Calculated properties

NaP in P4/mmm by PW91 => calculated band gap 0.00 eV
LiLaV$_2$O$_7$ in I$\bar{4}$m2, [110] axis strained uniaxially by +2% by r2SCAN => mean transverse strain -0.908 %
NaAuCl$_2$ in P4/mmm by LDA => density of states within about 0.2 eV of the Fermi level 0.144 states/eV per atom
OsSi in Pm-3m by optB88-vdW (remark: without LO-TO splitting) => top optical phonon 232 cm⁻¹
cassiterite (tin dioxide) by r2SCAN => energy of formation -1.90 eV per atom [experiment: formation enthalpy = -580.7 kJ/mol (tetragonal, 298 K)]
cubic indium phosphide in F$\bar{4}$3m, [110] axis strained uniaxially by +0.75% by r2SCAN => mean electron mass 0.07 electron masses [experiment: unstrained InP (zincblende, F-43m): electron mass = 0.0765 m_e]
TaRuNiCo in Pmmm by PET-OMat-S (machine-learned potential) => shear modulus (Hill average) 114.0 GPa, Young's modulus (Hill average) 293.3 GPa, Poisson's ratio (Hill average) 0.287, longitudinal speed of sound in a polycrystal 5.489 km/s, transverse speed of sound in a polycrystal 3.001 km/s, elastic Debye temperature 422.5 K
face-centered cubic gold by EAM (force field) => shear modulus (Hill average) 27.53 GPa, Young's modulus (Hill average) 78.29 GPa, elastic constant C11 186.5 GPa, elastic constant C12 157.5 GPa, elastic constant C44 42.21 GPa [experiment: shear modulus = 27 GPa (approximate value), Young's modulus = 79 GPa, C11 = 192.3 GPa (fcc, 300 K), C12 = 164.5 GPa (single crystal), C44 = 42 GPa (cubic, single crystal, 296.5 K)]
Ga$_2$AlP$_2$Sb in P3m1, with the lattice vectors of Ga$_2$AlAs$_2$Sb by PET-OMat-S (machine-learned potential) => bulk modulus 42 GPa
Ni$_3$Al$_4$ in C2/m, ε$_{biax}$ = -1.2% in the (100) plane by PBEsol => lattice constant a 11.46 Å, lattice constant b 3.795 Å, lattice constant c 4.695 Å, density 4.841 g/cm³, mean distance to the nearest neighbour 2.380 Å, shortest distance from Ni to its first shell of neighbours 2.374 Å
HfZrSe$_4$, sheet, under an in-plane biaxial strain of +1% by rSCAN => ionization potential 5.95 eV
HfZrTi$_2$O$_8$ in Pm by PBE0 => calculated band gap 5.35 eV
Sc$_2$SeTe$_2$, sheet, uniaxial strain of +3% in the sheet plane, transverse to the shortest primitive vector, no Poisson relaxation by HSE06 => ionization potential 5.83 eV
Tl$_2$CrMnCl$_6$ in P4/mmm by PBE => calculated band gap 0.00 eV
zinc-blende ZnS in F-43m, +1.6% biaxial strain in the (001) plane by GLLB-SC => calculated band gap 3.56 eV [experiment: unstrained ZnS (sphalerite, F-43m): band gap = 3.6 eV]
La$_2$CrCo$_2$Ga$_5$ in Ibam by PBE => volume 18.6 Å³ per atom
FeTaSe$_4$, sheet, +2.4% uniaxial strain along the shortest lattice vector by PBE => calculated band gap 0.00 eV
tantalum disulfide (TaS$_2$), sheet by PBE => density of states within about 0.2 eV of the Fermi level 0.488 states/eV per atom
Al$_2$NCl, sheet by PBE => mean distance to the nearest neighbour 1.948 Å, height between the outermost atoms 5.769 Å, lattice constant a 3.203 Å, lattice constant b 9.432 Å, mean distance from the Al site to its first shell of neighbours 1.828 Å
monoclinic gallium oxide, ε$_{biax}$ = -1.5% in the (010) plane by PBEsol => lattice constant a 12.10 Å, lattice constant b 3.079 Å, lattice constant c 5.727 Å, density 6.008 g/cm³, mean distance to the nearest neighbour 1.854 Å, shortest distance from Ga to its first shell of neighbours 1.825 Å [experiment: Ga2O3 (C2/m): a = 4.982, c = 13.433 Å (298 K, on the paper's own axes); unstrained Ga2O3 (beta, C2/m): density = 5.88 g/cm³]
Tl2Te5 in I4/m by MACE-MPA-0 (machine-learned potential) => volume 35.1 Å³ per atom
CuCo$_2$AlO$_4$ in C2/m by PBE => volume 10.4 Å³ per atom
Zn$_5$S$_2$Se$_2$Te in I$\bar{4}$m2 by SCAN => mean electron mass 0.14 electron masses
In2Ga2Se3Te in P3m1 by PBE+D3(BJ) => energy of formation -0.41 eV per atom
tungsten carbide (WC) in P6$_3$mc, with the lattice vectors of WN by PET-MAD-S 1.6 (machine-learned potential) => bulk modulus 329 GPa [experiment: unstrained WC (P-6m2): bulk modulus = 421 GPa]
SnGeSi$_6$ in Amm2, [010] axis strained uniaxially by -1.6% by PBEsol => calculated band gap 0.00 eV
ScLuTi$_2$O$_6$ in P$\bar{3}$m1 by PBE => net moment 0.06 μB per atom
MnFePt$_6$ in P4/mmm, ε$_{biax}$ = +1.5% in the (100) plane by PBEsol => volume 14.6 Å³ per atom
WMo$_6$ in R$\bar{3}$ by PBEsol => volume 15.4 Å³ per atom
Ca$_2$Mg$_4$PBi$_3$ in Cm by LDA => hole mass (harmonic mean over directions) 0.140 m_e
Co$_2$WCrO$_8$ in P2 by PBE => energy of formation -1.57 eV per atom
PbSi$_5$C$_6$ in P3m1 by LDA => mean electron mass 0.43 electron masses